Within r2SCAN meta-GGA, tetragonal TiNb7Ga24 [#123] is found to have a magnetic moment per atom of 0.00 Bohr magnetons per atom.

Ta6Ni16Ge7 [Fm-3m] was studied in r2SCAN meta-GGA, where its average volume per atom equals 12.5 Å³/atom.

orthorhombic NaScSnO4(110) [#26] was studied in r2SCAN+rVV10, where its ionisation energy I at the semilocal level equals 6.24 eV and its semi-local DFT electron affinity (EA) equals 2.72 eV.

Within r2SCAN meta-GGA, the (11-20) surface of Nb2Fe3Al [P63/mmc] is found to have a WF of 4.18 eV.

Within HSE06 hybrid DFT, rhombohedral Th3AsN3 [#148] is found to have a computed Eg (direct) of 1.07 eV.

Within r2SCAN meta-GGA, a neutral vacancy on the indium sublattice (VIn) in tetragonal TmPd15In4 [#123] (remark: 4f moments left out) is found to have a vacancy-induced change in total magnetic moment of 0.00 μ_B.

Within r2SCAN meta-GGA, orthorhombic NiPdTe [#62] is found to have a bulk elastic modulus of 130 GPa.

Within r2SCAN meta-GGA, monoclinic Ta2VC3(10-1) [#12] is found to have a surface energy γ of 1.62 J m⁻².

Within r2SCAN+rVV10, orthorhombic NiVTe2 [#53] is found to have an average volume per atom of 22.0 Å³/atom.

Within r2SCAN meta-GGA, tetragonal KNaPrNbO5 [#129] (remark: 4f moments left out) is found to have a magnetic moment per atom of 0.00 Bohr magnetons per atom.

L13 Pt3Cu was studied in MS2, where its average volume per atom equals 14.1 Å³/atom.

Tb32MgPo31 [Pm-3m] was studied in r2SCAN+rVV10 (remark: 4f moments left out), where its magnetic moment per atom equals 0.00 Bohr magnetons per atom.

Experimentally, Li2TiO3 (C2/c) has a volume of 8.86 Å³/atom (diffraction). beta-lithium metatitanate was studied in r2SCAN+rVV10, where its average volume per atom equals 8.7 Å³/atom.

Zinc in an interstitial position (Zn_i) in monoclinic Y4C7 [#14] was studied in the study of a defect (r2SCAN, against HSE06's band edges), where its defect formation enthalpy at mid-gap EF under the growth conditions most favourable to the defect equals 1.85 eV and its ΔEf of the interstitial (EF at mid-gap, μ of the pure element) equals 1.67 eV.

In experiments on SiC (cubic, F-43m), the smallest direct gap is 6.0 eV (300 K). wurtzite silicon carbide was studied in HSE06 hybrid DFT, where its computed Eg (direct) equals 5.06 eV.

Within the study of a defect (r2SCAN, against HSE06's band edges), copper in an interstitial position (Cu_i) in monoclinic Ca6Si2O [#14] is found to have a defect formation enthalpy at mid-gap EF under the growth conditions most favourable to the defect of 0.99 eV and a ΔEf of the interstitial (EF at mid-gap, μ of the pure element) of 0.74 eV.

Within DD-r2SCANH with spin-orbit coupling, Cu2CrSe4 [P-42m] is found to have a computed band-gap energy of 0.78 eV.

Cs3CuS2 [R-3c] was studied in r2SCAN+rVV10, where its D_calc equals 3.84 g/cm3, its energy relative to competing phases equals -13 meV atom⁻¹ and its cohesive energy (E_coh) equals 3.20 eV/atom.

Within r2SCAN meta-GGA, rhombohedral CaIn5O8 [#166] is found to have a shear elastic modulus of 45 GPa and a Young's modulus of 123 GPa.

rhombohedral LiCr(CO3)2 [#148] was studied in r2SCAN+U, where its average volume per atom equals 9.0 Å³/atom.

Within r2SCAN meta-GGA, chlorine in an interstitial position (Cl_i) in orthorhombic lanthanum indate [#62] is found to have a relaxation volume Ω_rel of an interstitial chlorine atom of 24.0 Å^3 and a ΔM_tot of the cell on adding one Cl atom of 1 μ_B.

tetragonal Sr3MnRuO7 [#107] was studied in r2SCAN meta-GGA (remark: with most of the surface rearranged), where its elongation of the Wulff shape equals 1, its particle flatness (Wulff model) equals 1.52, its percentage of total facet area from the dominant form in the equilibrium morphology equals 43 %, its weighted surface energy γ̄ (Wulff shape) equals 0.991 J m⁻², its energy of formation of a 5 nm nanocrystal equals -2.357 eV/atom and its sphericity of the equilibrium crystal shape equals 0.87.

Within r2SCAN+U, monoclinic Na4CoO3 [#9] is found to have a computed Eg (direct) of 1.95 eV.

Hf3Ni3Sb4 [I-43d] was studied in r2SCAN+rVV10, where its magnetic moment per atom equals 0.00 Bohr magnetons per atom.

Within r2SCAN+rVV10, tetragonal Ag2BeSiS4(100) [#82] is found to have a surface energy γ of 0.77 J m⁻².

Measurements on In0.25Ga0.75N (alloy, P63mc) find a band gap of 2.55 eV (film, 105 nm, 295 K, optical transmission). monoclinic ordered In0.25Ga0.75N [#8] was studied in HSE06 hybrid DFT, where its computed Eg (direct) equals 2.22 eV and its computed band gap including spin-orbit coupling equals 2.22 eV.

Experimentally, CrNiP (Pnma) has a saturation moment per atom of 0.272 μB (polycrystal, 4.2 K, SQUID magnetometry). Within r2SCAN meta-GGA, orthorhombic CrNiP [#62] is found to have a magnetic moment per atom of 1.00 Bohr magnetons per atom.

Within r2SCAN meta-GGA, orthorhombic NdNiSn [#62] is found to have a ΔEf of -0.65 eV/atom.

rhombohedral SmAgO2 [#166] was studied in r2SCAN meta-GGA, where its bulk elastic modulus equals 111 GPa.

Within r2SCAN+rVV10, orthorhombic LaMg3Ir [#62] is found to have a weighted surface energy γ̄ (Wulff shape) of 0.959 J m⁻², a percentage of total facet area from the dominant form in the equilibrium morphology of 32 %, a particle flatness (Wulff model) of 1.01, an elongation of the Wulff shape of 1.29, a sphericity of the equilibrium crystal shape of 0.93 and an energy of formation of a 5 nm nanocrystal of -0.181 eV/atom.

cubic ZrAuIn [#216] was studied in r2SCAN meta-GGA, where its D_calc equals 9.72 g/cm3, its cohesive energy (E_coh) equals 3.90 eV/atom and its electronic density of states at the Fermi level N(EF) equals 0.112 per eV per atom.

Heusler Co2NbAl was studied in r2SCAN meta-GGA, where its shear elastic modulus equals 111 GPa and its Young's modulus equals 282 GPa.